First-principles data

According to B3LYP, La4FeSb2S10 in Pbcm has a volume per atom of 24.1 Å³/atom. As measured, it has a volume of 22.43 Å³/atom (293 K, diffraction).
According to DFT (LDA), scheelite-type PbWO4 has a static dielectric constant ε0 of 19.7. Experiment gives it a static permittivity of 21.4 (ceramic, microwave frequency).
At the hybrid DFT (HSE06) level, hexagonal LaBr3 shows a theoretical lowest direct bandgap of 4.65 eV. As measured, LaBr3 (P63/m) has a band gap of 5.9 eV.
According to revTPSS, α-CoI2 in P-3m1 (remark: it relaxed far from the starting structure; in its own antiferromagnetic order) has a net magnetic moment μ of 0.00 μ_B/atom.
According to r²SCANh, hcp Cd in P63/mmc has a G (polycrystalline average) of 29.0 GPa, a Young's modulus (isotropic average) of 73.7 GPa, a Poisson's ratio of a randomly oriented polycrystal of 0.269, an elastic stiffness constant C11 of 128 GPa, an elastic stiffness constant C12 of 42.0 GPa and an elastic stiffness constant C13 of 36.9 GPa. As measured, it has a shear modulus of 24.5 GPa (293 K), a Young's modulus of 61.8 GPa (single crystal, Hill average of measured single-crystal constants), a Poisson's ratio of 0.3 (isotropic), a C11 of 121 GPa (hexagonal, single crystal, 293 K, ultrasonic), a C12 of 40.4 GPa (hcp, single crystal, 298 K) and a C13 of 38.3 GPa.
At the revPBE+D3 level, Tl2CeP2S7 in P21/c (remark: D3 may have made this false; it relaxed far from the starting structure) shows a volume per atom of 25.6 Å³/atom. Experimentally, it has a volume of 25.06 Å³/atom (175 K, diffraction).
At the HSEsol level, manganese tantalum oxide (Mn3Ta2O8) in I41/a shows a theoretical bandgap of 3.72 eV.
According to PBEsol-1/2, α-Al2O3 in R-3c (on the r2SCAN structure) has a theoretical lowest direct bandgap of 8.62 eV. As measured, it has a band gap of 8.8 eV (α (sapphire)).